Crystal, Symmetry, System, Functional, Result, experiment
intermetallic TiMo, "Cmmm, no. 65", under uniaxial strain of +1% in the [010] direction, PBE, minimum optical phonon frequency ω_min at the Γ point (imaginary modes negative) 165.7 cm⁻¹, -
lead scandium titanium oxide (PbSc₂TiO₆), "R32, no. 155", at a pressure of 6 GPa, rVV10, average volume per atom 12.5 Å^3/atom, -
HfO2, Pca21, +0.8% uniaxial strain along [100], PBEsol, unit cell dimension a 5.270 Å; b-axis lattice constant 5.005 Å; c lattice constant 5.034 Å; volumetric mass density 10.53 g cm⁻³; mean NN distance 2.059 Å; d_min(O–first shell) 2.029 Å, "unstrained HfO2 (tetragonal, P42/nmc): density 10010 kg/m³"
tetragonal BaTiO₃, -, under uniaxial strain of -1% in the [100] direction, GLLB-SC, calculated energy band gap 3.85 eV, unstrained BaTiO3 (P4mm): band gap 3.4 eV (bulk)
indium silver oxide (InAg₇O₄), "P2/m, no. 10", -, PBE, Ag-site bond length averaged over the 2 nearest neighbours 2.097 Å, -
FeNiB2, Amm2, -2.4% uniaxial strain along [010], PBE, magnetic moment 0.23 μB/atom, -
lead tin oxide (PbSnO₂), -, "2D sheet, +1.6% in-plane biaxial strain", GLLB-SC, direction-averaged hole mass mh (harmonic mean) 4.540 m0, -
indium gallium oxide (InGa₃O₆), "R3, no. 146", (0001)-plane biaxial strain: +3%, GW (G0W0 from PBE), calculated Eg^dir 3.503 eV, "In0.5Ga1.5O3 (alloy, monoclinic beta-Ga2O3 type (dominant), C2/m): band gap 4.55 eV (film)"